Simulation summary

| compound | space group | expt. | theory | remark | enthalpy of formation [eV per atom] |
|---|---|---|---|---|---|
| HfZr₂Se₅Te | Cm | - | PBE+rVV10L | doubtful: it includes the strain energy of another functional's geometry | -1.25 |
| W₄As₃Te₂I₃ | Pm | - | PET-OMAD-S (machine-learned potential) | doubtful: it includes the strain energy of another functional's geometry | 0.15 |
| WMo7N8 | P-6m2 | - | PBEsol | doubtful: it includes the strain energy of another functional's geometry | -0.65 |
| pyrite-type palladium diselenide | - | - | RPBE | doubtful: it includes the strain energy of another functional's geometry | -0.16 |
| Hf₂ZrSnO₈ | Immm | - | LAK | doubtful: it includes the strain energy of another functional's geometry | -3.40 |
| CuPt-ordered In₀.₅Ga₀.₅Sb | - | - | PET-MAD-S 1.6+D3(BJ) (machine-learned potential) | - | -0.19 |
| nickel orthosilicate spinel | - | formation enthalpy -1390 kJ/mol (powder, 298.15 K) | r2SCAN | doubtful: it includes the strain energy of another functional's geometry | -1.99 |
| InGa3O6 | Cm | - | PBE | doubtful: it includes the strain energy of another functional's geometry | -1.71 |
| ordered Na₂Ba₀.₅Sr₀.₅CdSb₂ | Pm | - | PW91 | doubtful: it includes the strain energy of another functional's geometry | -0.63 |
| MoSTe | P3m1 | - | r²SCAN+rVV10 | doubtful: it includes the strain energy of another functional's geometry | -0.60 |
| YScIn2Al2N6 | C2 | - | PET-OMAD-S (machine-learned potential) | - | -0.92 |
| Sn4PbGeTe6 | C2/m | - | PBE | doubtful: it includes the strain energy of another functional's geometry | -0.26 |
| Pd₄Pt₂Si₃ | Amm2 | - | PBE | - | -0.71 |
| Pd₂Au₃Sb₂Si₃ | P2/m | - | PBEsol | - | -0.06 |
| TaTe₂ (tantalum ditelluride) | P6₃mc | - | PET-OMAD-S (machine-learned potential) | doubtful: it includes the strain energy of another functional's geometry | -0.36 |
| InAl2GaO6 | Cm | - | PBE | - | -2.29 |